PET-MAD-S 1.6 (machine-learned potential) run on Cs₂InScS₄ [#164] finished: compression modulus = 48 GPa
r²SCAN run on WC-type NbN [P-6m2], -3% uniaxial strain along [11-20] finished: density of states N(E) averaged over approximately EF ± 0.2 eV = 0.077 states/eV per atom, strain energy per atom = 17.20 meV atom⁻¹, tension-positive uniaxial stress = -17.57 GPa
vdW-DF3-opt2 run on Sr₂AuSb [#123] finished: isotropic aggregate VP = 3.231 km/s, polycrystalline shear wave velocity = 1.816 km/s, Debye temperature (elastic) = 194.3 K
GGA-PBEsol run on Ta2Se3 [P21/m], -3% biaxial strain in the (010) plane, other dimensions held finished: density of states N(E) averaged over approximately EF ± 0.2 eV = 0.350 states/eV per atom, strain energy per atom = 28.43 meV atom⁻¹, avg. in-plane stress (+ = tension) = -8.645 GPa
MACE-MPA-0 (machine-learned potential) run on Na₂CaSiSe₄ [#121] finished: C11 = 42.79 GPa, C12 = 11.92 GPa, C13 = 17.83 GPa, C33 = 75.74 GPa, C44 = -5.18 GPa
GGA-PBEsol run on Sn₂HfSiO₈ [#35] finished: electron effective mass = 0.31 mₑ
SOGGA11-X run on CaH₄O₂BrCl [#8] finished: V/N = 18 Å³/atom
rVV10 run on CdI2-type GeI₂ [#164], +1.5% biaxial strain in the (0001) plane finished: calculated minimum direct band gap = 1.792 eV; vs lab value: unstrained GeI2 (P-3m1): band gap 2.59 eV (optical measurement)
HSE06 run on Ge₂MgSe₂Te [#71] finished: calculated bandgap = 0.5 eV
optB88-vdW run on Nb10MnRe [I4/mmm] finished: V/N = 17 Å³/atom
r2SCAN+D3(BJ)-ATM run on TeSe₃O [#1] finished: V/N = 26 Å³/atom
r2SCAN+rVV10 run on ilmenite-type ZnSnO3 [R-3], +2.4% uniaxial strain along [0001] finished: strain energy per atom = 3.702 meV atom⁻¹, tension-positive uniaxial stress = 4.399 GPa
MACE-MPA-0 (machine-learned potential) run on Cs₂PdO₂ [#36] finished: compression modulus = 49 GPa
r²SCAN run on BaTaO₃ [#221] finished: resistivity ρ at 300 K = 10 micro-ohm cm
PET-MAD-S 1.6 (machine-learned potential) run on alpha-WP₂ (remark: without LO-TO splitting) finished: highest phonon wavenumber at q = 0 (without LO–TO splitting) = 437 cm-1; vs lab value: highest zone-centre phonon 508 cm⁻¹ (single crystal, Raman scattering)
GGA-PBEsol run on ordered In₀.₅Ga₀.₅F₃ [#148] finished: electron effective mass = 0.50 mₑ